{"formula": "AlBiSe", "sg": "P2_1/m", "case": "uniaxial strain ε = +1.2% along [010]", "xc": "r2SCAN+D3(BJ)", "remark": "without LO-TO splitting", "highest optical phonon frequency at Γ [cm-1]": 391}
{"formula": "Sn2SSe2Te", "sg": "P3m1", "xc": "r2SCAN+rVV10", "mass per unit volume [g/cm3]": 5.697, "nearest-neighbor distance averaged over all atoms [angstrom]": 2.720, "cell length a [angstrom]": 3.847, "cell length c [angstrom]": 12.62, "average distance from the Sn site to the atoms in its nearest-neighbour shell [angstrom]": 2.690}
{"formula": "Sc2AgC", "sg": "R-3m", "xc": "mBEEF", "computed band gap Eg [eV]": 0.00}
{"formula": "zirconium orthogermanate", "sg": "I4_1/a", "case": "(001) biaxial strain, ε = +1.5%", "xc": "HSE", "cell volume per atom [Å3/atom]": 10.6, "experiment": "unstrained ZrGeO4 (I41/a): volume 10.41 Å³/atom (diffraction)"}
{"formula": "Ta8AlGaGe2", "sg": "P422", "case": "+2.4% biaxial strain in the (001) plane", "xc": "PET-OMAD-S (machine-learned potential)", "strain energy [meV per atom]": 17.88, "average in-plane stress (tensile positive) [GPa]": 7.067}
{"formula": "YLuO3", "sg": "Pnma", "case": "(001) biaxial strain, ε = +4.5%", "xc": "GGA-PBEsol", "cell volume per atom [Å3/atom]": 14.0}
{"formula": "Sn2P2Te5", "sg": "P-3m1", "xc": "HSE", "computed lowest direct bandgap [eV]": 0.196}
{"formula": "In3ScO6", "sg": "R-3", "xc": "r²SCAN", "conduction-band effective mass [m₀]": 0.27}
{"formula": "BaY", "sg": "Pmmn", "xc": "rev-vdW-DF2", "density of states within about 0.2 eV of the Fermi energy [states/eV per atom]": 1.569, "average band velocity magnitude at EF [10⁵ m/s]": 2.229}
{"formula": "BaCaZn2Sn2", "sg": "P-3m1", "xc": "PET-OMat-S (machine-learned potential)", "remark": "doubtful: it relaxed to a cell whose proportions differ from the given one's by over 8%", "Voigt–Reuss–Hill shear modulus [GPa]": 23.47, "VRH Young's modulus [GPa]": 57.78, "elastic stiffness c11 [GPa]": 87.28, "elastic stiffness c12 [GPa]": 18.12, "elastic stiffness c13 [GPa]": 26.89, "elastic stiffness c33 [GPa]": 34.03}
{"formula": "ordered Zr0.5Ti0.5F2", "sg": "Pm", "xc": "HSE06+D3", "computed band gap Eg [eV]": 2.14}
{"formula": "anti-ThCr2Si2-type Gd2BiO2", "case": "ε = +1% along [001], all other strain components zero", "xc": "BEEF-vdW", "net magnetic moment μ [μB per atom]": 2.79}
{"formula": "GaSb3Se4Te2", "sg": "R3m", "xc": "r2SCAN+rVV10", "mass per unit volume [g/cm3]": 6.098, "nearest-neighbor distance averaged over all atoms [angstrom]": 2.805, "cell length a [angstrom]": 4.040, "cell length c [angstrom]": 58.15, "mean Ga-site bond distance (CN = 6) [angstrom]": 2.793}
{"formula": "Cd3InGa2Sb3S3", "sg": "Cm", "xc": "optB88-vdW", "remark": "doubtful: it includes the strain energy of another functional's geometry", "enthalpy of mixing ΔH_mix from the R3m end members CdGaSbS and CdInSbS [meV per atom]": -0.911}
{"formula": "CdRhF6", "sg": "R-3", "xc": "DFT-LDA", "net magnetic moment μ [μB per atom]": 0.12}
{"formula": "Mg3Pt6CoNi2", "sg": "C2/m", "xc": "r²SCAN", "remark": "doubtful", "net magnetic moment μ [μB per atom]": 0.38}